DFT results

Crystal; Space group; System; measured; Functional; Remark; Result
Rb1 S5 Tl1; Cm; -; -; HSE06; -; calculated minimum direct energy gap 2.722 eV
K3 Na1 Se4 Zr1; P-43m; constrained to the NaAg3ZrSe4 lattice; -; HSE06; -; calculated minimum direct energy gap 2.523 eV
ordered Ge0.7Si0.3; R3m; (11-20) biaxial strain, ε = +2.4%; -; HSEsol; -; "calculated minimum direct energy gap 1.029 eV; total energy per atom referenced to zero strain 14.69 meV atom⁻¹; ⟨σ_∥⟩ (tension positive) 4.403 GPa"
chalcopyrite CuAlS2; I-42d; +3% uniaxial strain along [001]; unstrained CuAlS2 (I-42d): band gap = 3.5 eV (optical absorption and thermoreflectance); HISS; -; calculated minimum direct energy gap 3.787 eV
I1 O6 Pb1 Sc1; P312; -; -; LDA; -; calculated minimum direct energy gap 1.905 eV
RbZnSb; P-6m2; -; -; GGA-PBEsol; -; calculated minimum direct energy gap 0.532 eV
Nb1 Rb3 Se1 Te3; R3m; ε_biax = +2.4% in the (0001) plane, all other strains zero; -; B1WC; -; calculated minimum direct energy gap 2.125 eV
1T-SnSe2; -; +2.25% axial strain in the [1-100] direction; unstrained SnSe2 (P-3m1): smallest direct gap = 1.62 eV (optical measurement); GW (G0W0 from HSE06); -; calculated minimum direct energy gap 1.878 eV
Al1 As3 Ga4 N2; C2; -; -; HISS; -; calculated minimum direct energy gap 2.057 eV
TeO2; Fdd2; at 15 GPa; TeO2 (alpha-TeO2 (paratellurite), P41212) at ambient pressure: smallest direct gap = 3.79 eV (powder, diffuse reflectance spectroscopy); r²SCAN; -; calculated minimum direct energy gap 4.162 eV
Al2 N1 P1; Pmc21; (010) biaxial strain, ε = -3%; -; HSE06; -; calculated minimum direct energy gap 1.378 eV
CdZn4Te5; P3m1; +2% biaxial strain in the (0001) plane, other dimensions held; -; HSE06; -; calculated minimum direct energy gap 1.768 eV
Ag2 Ba2 H2 Se1 Te1; P4mm; constrained to the Ba2Ag2SeTeF2 lattice; -; HSE06; -; calculated minimum direct energy gap 2.255 eV
Pt1 S1 Se5 Sn2; P3m1; pressurized to 4 GPa; -; r²SCAN+rVV10; doubtful: the gap is so narrow that the bands may be crossed or inverted; calculated minimum direct energy gap 1.194 eV
La2 S2 Te1; P-3m1; -; -; r²SCANh; -; calculated minimum direct energy gap 3.129 eV
GeS2; I-42d; -1.2% uniaxial strain along [110]; -; HSE06; -; "calculated minimum direct energy gap 3.978 eV; total energy per atom referenced to zero strain 0.238 meV atom⁻¹; applied uniaxial stress (σ > 0 for tension) -0.254 GPa"
Mg2PbSnS4; Pmm2; -; -; HSE06; -; calculated minimum direct energy gap 1.578 eV
SrTiO3; P21/m; -3% uniaxial strain along [001]; unstrained SrTiO3 (cubic perovskite, Pm-3m): smallest direct gap = 3.75 eV (Γ-Γ); HISS; -; calculated minimum direct energy gap 6.712 eV
Cd1 Fr2 I6 Zn1; P-3m1; constrained to the Fr2MgZnI6 lattice; -; HSE06; -; calculated minimum direct energy gap 3.028 eV
Ag2 Cu1 Ta1 Te4; P-42m; -; -; r²SCAN; -; calculated minimum direct energy gap 1.806 eV
GaAl2BN4; P3m1; -; -; r²SCAN-L; -; calculated minimum direct energy gap 3.641 eV
Mg1 Se1 Te3 Zn3; R3m; -; -; HLE17; -; calculated minimum direct energy gap 2.094 eV
rhombohedral GeTe; -; uniaxial ε_[1-100] = +1%, ε_⊥ = 0; -; MN12-SX; -; calculated minimum direct energy gap 1.729 eV
Ga2 In1 P3; I-4m2; -; -; DD-RSH-CAM; -; calculated minimum direct energy gap 1.994 eV
Hg1 Mg2 Se6 Zn3; P3m1; -; -; HSE06; -; "calculated minimum direct energy gap 1.420 eV; harmonic mean of the directional hole effective masses 0.392 m₀"
O9 Sr3 Ti2 Zr1; P-3m1; -; -; evGW@r²SCAN; -; calculated minimum direct energy gap 5.054 eV
ordered Ga0.5Al0.5N; P4/nmm; pressurized to 8 GPa; -; DD-RSH-CAM; -; calculated minimum direct energy gap 4.492 eV
AgCa2GaSe4; I-42m; -; -; evGW0@PBEsol; -; calculated minimum direct energy gap 2.870 eV
Ag1 Au1 Cl4; C2/c; (001) biaxial strain, ε = -2%; -; HSE06+D3(BJ); -; "calculated minimum direct energy gap 1.909 eV; total energy per atom referenced to zero strain 1.264 meV atom⁻¹; ⟨σ_∥⟩ (tension positive) -0.441 GPa"
Rb2NaP; P63/mmc; -; -; DD-RSH-CAM; -; calculated minimum direct energy gap 1.158 eV
ordered In0.5Al0.5N; R-3m; (0001) biaxial strain, ε = +3.6%; In0.5Al0.5N (alloy, wurtzite, P63mc): optical gap = 2.56 eV (film, sputtered on sapphire, degenerate n-type 10^20-10^21 cm-3, Burstein-Moss shifted); DSH; -; calculated minimum direct energy gap 2.701 eV
K1 Rh1 Se2; R-3m; -; -; GW (G0W0 from HSE06); -; calculated minimum direct energy gap 2.224 eV